Simulation summary

Crystal; Space group; Functional; Bulk modulus B [GPa]; experimental value
GdAuTi2O6; No. 26; r2SCAN meta-GGA; 152; -
Ag4NiCo2MnO8; No. 10; r²SCAN+U; 160; -
Nb3TeI7; No. 186; r²SCAN+D4; 25; -
Hg3V2O6; No. 14; r2SCAN meta-GGA; 32; -
Co2Fe4TeSe5; No. 25; r2SCAN meta-GGA; 18; -
ordered Mg0.625Zn0.375Se2; No. 148; r2SCAN meta-GGA; 59; -
Sc8O7; Fm-3m; r2SCAN meta-GGA; 173; -
LiAl2NbN4; No. 31; r2SCAN meta-GGA; 140; -
Mg2GaSbN4; I-42m; r2SCAN meta-GGA; 147; -
K2Na5F; No. 164; r2SCAN meta-GGA; 9; -
LuZn2AuTe4; No. 160; r²SCAN+rVV10; 55; -
CuAu-ordered Ga2AsP; P-4m2; r²SCAN+rVV10; 82; -
TiWSi4; P4/mmm; GGA-PBEsol; 188; -
K2Sn2Se3; No. 199; r2SCAN meta-GGA; 10; -
NaSrCa2Nb4O12; No. 6; r2SCAN meta-GGA; 170; -
Sr4TaO6; No. 140; r2SCAN meta-GGA; 105; -
La3Al2I4; No. 11; r2SCAN meta-GGA; 15; -
YTi3O6; No. 206; r²SCAN+U; 181; -
V6O7; R-3; r2SCAN meta-GGA; 185; -
Pr2CuSn4; No. 62; GGA-PBEsol; 70; -
LuMg2N2; P-3m1; r²SCAN+rVV10; 78; -
Hf4TiSn3O16; No. 71; r2SCAN meta-GGA; 220; -
skutterudite IrP3; -; r2SCAN meta-GGA; 183; -
NaHg5; No. 71; r2SCAN meta-GGA; 26; -
C2O2F6; C2; r²SCAN+rVV10; 9; -
PtTe; R-3m; r²SCAN+D4; 51; -
BaMoO4; I41/amd; r2SCAN meta-GGA; 56; BaMoO4 (scheelite, I41/a): bulk modulus = 56 GPa (high-pressure synchrotron powder X-ray diffraction)
ScNb2N2; No. 166; r²SCAN+D4; 249; -
Pb7Mn2Si6O21; P-1; r2SCAN meta-GGA; 52; -
YSc7O7; F-43m; r2SCAN meta-GGA; 167; -
Pd3PtAl4; No. 139; r2SCAN meta-GGA; 178; -
CdZnNi2Pt2O8; C2221; r²SCAN+U; 175; -